First-principles data

With r2SCAN, we obtain for IrAl2 [Pnma] a DOS at E_F with SOC of 0.22 per eV per atom and an atomisation energy per atom including spin-orbit effects of 5.35 eV per atom.
With r2SCAN, we obtain for PtIn4 [P4/mmm] a bulk modulus K of 68 GPa.
Calculations on LaMo2O7F [P2/c] with r2SCAN yield an electron effective mass m_e* along the c direction of 1.9 m_e and a m_e* along b of 3.4 m_e.
With r2SCAN, we obtain for Ti2V3Mn [R-3m] a principal component of the electric field gradient at the titanium site of 0.15 ×10²¹ V/m², a η_Q(Ti) of 0.00, an abs(C_Q) for Ti of 0.916 MHz, a highest zero-field quadrupole resonance frequency of the Ti nuclei of 0.196 MHz, a principal component of the electric field gradient at the vanadium site of 1.87 ×10²¹ V/m² and a η_Q(V) of 0.11.
With r2SCAN, we obtain for stronalsite (Na2SrAl4Si4O16) an average volume per atom of 12.9 Å³/atom. In the lab, it shows a volume of 12.84 Å³/atom (diffraction).
Calculations on MgIr3B [P-62m] with r2SCAN yield an average interband ε₂ between 800 and 2500 nm of 43.
With r2SCAN, we obtain for Y3Mg4Pd4 [Immm] an interband ε_2 at 0.5 eV of 106, an interband ε_2 at 0.75 eV of 66, an interband ε_2 at 1 eV of 41, an interband ε_2 at 1.25 eV of 28, an interband ε_2 at 1.5 eV of 23 and an interband ε_2 at 2 eV of 11.
Calculations on AgBi2Cl8 [P-1] with r2SCAN+rVV10 yield an effective mass of electrons in the [1−10] direction of 3.0 m_e.
With r2SCAN, we obtain for Y8RhGa2 [C2/m] a DOS(E_F) of 0.70 per eV per atom.
With r2SCAN, we obtain for Au2ZnGa8 [C2/m] a ħω_p (intraband, unscreened) of 5.72 eV, a lowest principal unscreened plasma frequency of 5.08 eV, a lowest-energy plasmon of 13.24 eV, a plasmonic FOM (−Re ε/Im ε) at 633 nm of 0.57, a percentage of solar radiation absorbed by an opaque slab of 25 % and a luminous transmittance T_lum for a 10 nm thin film of 12 %.
Calculations on ZrPd5Au6 [Immm] with r2SCAN yield an average volume per atom of 16.6 Å³/atom.
Calculations on C21H15NS2 [P-1] with r2SCAN+rVV10 yield a hole mass 17° off [101] of 1.8 m_e, a hole effective mass at 16° from the normal to the ac plane of 3.7 m_e and a hole mass 13° off [11−1] of 8.5 m_e.